SevenNet-0 (machine-learned potential) predicts that LaBO3 (Pnma) (at 3 GPa) has an atomic volume of 12.3 Å³ per atom. In the lab, LaBO3 (Pnma) at ambient pressure shows a volume of 12.52 Å³/atom (diffraction). GFN1-xTB (tight binding) predicts that silicon carbide (P6̄m2, No. 187) (+2.4% (0001) biaxial strain) (remark: without LO-TO splitting) has a highest-frequency Γ mode without LO–TO splitting of 768 cm^-1. Measurements on unstrained SiC (3-layer polytype, F-43m) find a highest zone-centre phonon of 795 cm⁻¹ (Raman).